Computed values

Experimentally, Bi2Se3 (trigonal, R-3m) at ambient pressure has an electron mass of 0.15 m_e (density-of-states). When bismuth selenide (#62) (under 3 GPa) is calculated with LDA, the mean electron effective mass is 0.30 electron masses.
We ran PBE+D3(BJ) on GaAlAsSb (R3m) (+1.5% biaxial strain in the (0001) plane) (remark: doubtful: it includes the strain energy of another functional's geometry) and found that its energy relative to the unstrained cell is 1.619 meV/atom.
We ran GGA-PBEsol on CaO6PbTi2 (#25) (remark: doubtful) and found that its lattice constant c is 4.425 Å.
When O6PbSrZr2 (#123) is calculated with r²SCAN, the volume is 14.4 Å³ per atom.
When SiSn (#186) is calculated with HSE, the calculated band gap is 0.78 eV.
We ran GGA-PBE on RbCdF3 (Pm-3m) (on the lattice of CsCdF3) and found that its static dielectric constant is 19.9.
When a 2D sheet of zirconium ditelluride is calculated with HSE, the calculated band gap is 0.00 eV.
When Mg3O5Zn2 (#166) is calculated with SevenNet-l3i5 (machine-learned potential), the elastic constant C44 is 58.73 GPa.
When AlAs2Ga5P4 (#8) is calculated with MACE-MPA-0 (machine-learned potential) (remark: without LO-TO splitting), the highest zone-center phonon frequency is 408 cm⁻¹.
When Ge3Si13 (#6) (+0.75% isotropic strain within the (001) plane) is calculated with GGA-PBE, the calculated smallest direct gap is 0.669 eV.
We ran MACE-MPA-0 (machine-learned potential) on MgS6Zn5 (#8) and found that its formation energy is -0.91 eV per atom.
We ran PET-OMat-S (machine-learned potential) on Ag2Ni3Sn2 (#12) (uniaxial [010] strain of +0.75%) and found that its energy relative to the unstrained cell is 0.175 meV/atom and its uniaxial stress, positive in tension is 0.445 GPa.
When Ga3Ge (#12) is calculated with r²SCAN, the density of states within about 0.2 eV of the Fermi level is 0.383 states/eV per atom.
Measurements on NaNbSe2 (P63/mmc) find a = 3.476, c = 15.366 Å (diffraction). We ran GGA-PBEsol on NaNbSe2 (#194) and found that its lattice constant a is 3.517 Å, its lattice constant c is 14.88 Å, its density is 5.705 g/cm³, its mean distance to the nearest neighbour is 2.683 Å, its shortest distance from Nb to its first shell of neighbours is 2.606 Å and its longest distance from Nb to its first shell of neighbours is 2.606 Å.
We ran r²SCAN on AlNb3PtW3 (#146) and found that its volume is 16.4 Å³ per atom.
In the lab, AlNaO6Si2 (C2/c) shows a density of 3.32 g/cm³ (jadeite, specific gravity, approximate, natural gem material) and a = 9.428, b = 8.565, c = 5.226 Å (single crystal, single-crystal X-ray diffraction, on the paper's own axes). We ran GGA-PBEsol on AlNaO6Si2 jadeite and found that its density is 3.272 g/cm³, its mean distance to the nearest neighbour is 1.729 Å, its lattice constant a is 9.502 Å, its lattice constant b is 8.613 Å, its lattice constant c is 5.261 Å and its β of the conventional cell is 107.6 °.
When NbP (I41md) (-2% biaxial strain in the (110) plane) is calculated with GGA-PBEsol, the volume is 15.1 Å³ per atom.
When MgCd3Zn2Te6 (P3m1) (+1% biaxial strain in the (0001) plane) is calculated with PBE0@PBE, the calculated smallest direct gap is 2.439 eV.
When CdCl2-type cobalt chloride is calculated with rVV10, the net magnetic moment is 1.00 μB per atom.
When GeTi (#166) is calculated with GGA-PBEsol, the volume is 15.8 Å³ per atom.
In experiments on unstrained NaNO2 (Imm2), the highest zone-centre phonon is 1327 cm⁻¹ (powder, Raman). We ran PET-MAD-S 1.6 (machine-learned potential) on ferroelectric sodium nitrite (+4.5% [001]/[100] shear strain) (remark: without LO-TO splitting) and found that its highest zone-center phonon frequency is 1329 cm⁻¹.
We ran GGA-PBE on CSi3Y5 (#193) (remark: doubtful: the average over energy may be far from the value at the Fermi level itself, and can even change the other way) and found that its density of states within about 0.4 eV of the Fermi level is 0.569 states/eV per atom.
We ran LDA on MgO2Pd (#166) (remark: doubtful: it includes the strain energy of another functional's geometry) and found that its formation energy is -1.45 eV per atom.
When AlGaO3 (#161) (under 5 GPa) is calculated with GGA-PBEsol, the hole mass (harmonic mean over directions) is 1.465 m_e.
When Ge3Sn (#186) (+0.5% isotropic strain within the (0001) plane) is calculated with r²SCAN, the energy relative to the unstrained cell is 0.502 meV/atom and the mean in-plane stress, positive in tension is 0.604 GPa.
When F2INTi2 (#47) (with the lattice vectors of Ti2NF2Br) is calculated with GGA-PBEsol, the mean distance to the nearest neighbour is 2.092 Å and the mean distance from the I site to its 4 nearest neighbours is 2.738 Å.
We ran GGA-PBEsol on HfZr2Nb2N5 (I4mm) (at 10 GPa) and found that its volume is 10.8 Å³ per atom.
When lithium niobate-type magnesium titanate is calculated with GGA-PBE (remark: doubtful), the mean electron effective mass is 1.92 electron masses.
Experiment gives SiO2 (P6222) a volume of 13.23 Å³/atom (diffraction). We ran GGA-PBE on β-quartz silica and found that its volume is 14.0 Å³ per atom.
We ran r²SCAN on Mn3Cr4O6F6 (I-43m) and found that its net magnetic moment is 1.42 μB per atom.
When HfN2Zr (#187) (+1.5% isotropic strain within the (0001) plane) is calculated with r²SCAN, the calculated band gap is 0.00 eV.
When Mg2O5Zn3 (#119) is calculated with vdW-DF-cx, the hole mass (harmonic mean over directions) is 0.973 m_e.